## O<sub>6</sub>Pb<sub>2</sub>ScTa [P4/mmm, tetragonal]
MACE-MPA-0+D3(BJ) (machine-learned potential) results
remark: without LO-TO splitting
maximum zone-center phonon frequency (no LO-TO splitting): 754 1/cm
experiment: O6Pb2ScTa (Fm-3m): highest zone-centre phonon = 830 cm⁻¹ (Raman scattering)

## HfN<sub>3</sub>TiV [P-3m1, trigonal]
PET-OMAD-S (machine-learned potential) results
remark: without LO-TO splitting
maximum zone-center phonon frequency (no LO-TO splitting): 615 1/cm